DFT results

formula, space group, theory, remark, result, experiment
lithium copper titanium sulfide (LiCu₃TiS₄), P4̄3m, HSE, -, theoretical Eg (direct) 3.03 eV; theoretical band gap in the presence of spin-orbit coupling 2.54 eV, "band gap 2.23 eV (powder, diffuse reflectance)"
C₅H₁₁KO₈S, P2₁, HSE, -, theoretical Eg (direct) 7.15 eV; theoretical band gap in the presence of spin-orbit coupling 7.15 eV, -
Cu(HSeO₃)₂, P2₁/c, HSE, -, theoretical Eg (direct) 4.34 eV, -
C₁₂H₁₀Eu₂O₁₆, P1̄, HSE, -, theoretical Eg (direct) 2.78 eV, -
TlAg₃Cl₂F₆, C2/m, HSE, -, theoretical Eg (direct) 0.75 eV; theoretical band gap in the presence of spin-orbit coupling 0.65 eV, -
lithium osmium chloride (LiOsCl₆), C2/m, HSE, -, theoretical Eg (direct) 1.86 eV, -
LiBaNb₂O₆F, I4̄m2, HSE, -, theoretical Eg (direct) 4.13 eV; theoretical band gap in the presence of spin-orbit coupling 3.33 eV, -
NaCeP₂O₇, Pnma, HSE, -, theoretical Eg (direct) 4.72 eV, -
potassium neodymium iridium oxide (K₂Nd₂IrO₇), R3̄c, HSE, 4f levels left out, theoretical Eg (direct) 2.07 eV, -
Li₂SrCaBi₂ intermetallic, P3̄m1, HSE, -, theoretical Eg (direct) 1.21 eV; theoretical band gap in the presence of spin-orbit coupling 0.22 eV; theoretical smallest same-k valence-to-conduction gap with SOC 0.69 eV, -
C₆H₄N₄O₃Zn, P2₁/c, HSE, -, theoretical Eg (direct) 4.30 eV; theoretical band gap in the presence of spin-orbit coupling 4.22 eV, -
C₁₂H₈Eu₂N₄O₁₄, C2/c, HSE, -, theoretical Eg (direct) 2.63 eV, -
thallium cadmium tin bromide (Tl₂CdSnBr₆), R3, HSE, -, theoretical Eg (direct) 2.95 eV; theoretical band gap in the presence of spin-orbit coupling 2.39 eV; theoretical smallest same-k valence-to-conduction gap with SOC 2.90 eV, -
Cs₂LiLaAt₆, Fm3̄m, HSE, -, theoretical Eg (direct) 3.58 eV; theoretical band gap in the presence of spin-orbit coupling 2.92 eV; theoretical smallest same-k valence-to-conduction gap with SOC 2.92 eV, -
In₃I₂Cl, I4/mmm, r2SCAN+rVV10, -, theoretical Eg (direct) 0.99 eV; theoretical band gap in the presence of spin-orbit coupling 0.95 eV, -
C14H16N6NiO4S2, P-1, HSE, -, theoretical Eg (direct) 4.01 eV, -
strontium actinium sulfide (SrAc₂S₄), I4̄2d, HSE, -, theoretical Eg (direct) 3.44 eV; theoretical band gap in the presence of spin-orbit coupling 3.32 eV; theoretical smallest same-k valence-to-conduction gap with SOC 3.32 eV, -
Cd₅PoS₄, I4̄m2, HSE, -, theoretical Eg (direct) 0.74 eV; theoretical band gap in the presence of spin-orbit coupling 0.06 eV; theoretical smallest same-k valence-to-conduction gap with SOC 0.06 eV, -
C₁₀H₈N₂O, P1̄, HSE, -, theoretical Eg (direct) 3.23 eV; theoretical band gap in the presence of spin-orbit coupling 3.19 eV, -
gadolinium aluminum sulfide (Gd₃AlS₆), Cmc2₁, r²SCAN, -, theoretical Eg (direct) 2.50 eV, -
calciborite (CaB₂O₄), Pccn, HSE, -, theoretical Eg (direct) 7.92 eV; theoretical band gap in the presence of spin-orbit coupling 7.90 eV, -
radium cadmium ruthenium oxide (Ra₂CdRuO₆), Fm3̄m, HSE, -, theoretical Eg (direct) 1.21 eV, -
magnesium silicide (Mg₉Si₅), R3̄c, HSE, -, theoretical Eg (direct) 0.62 eV; theoretical band gap in the presence of spin-orbit coupling 0.46 eV, -
calcium copper phosphide (Ca₄CuP₃), P6₃/mmc, HSE, -, theoretical Eg (direct) 1.82 eV; theoretical band gap in the presence of spin-orbit coupling 1.25 eV, -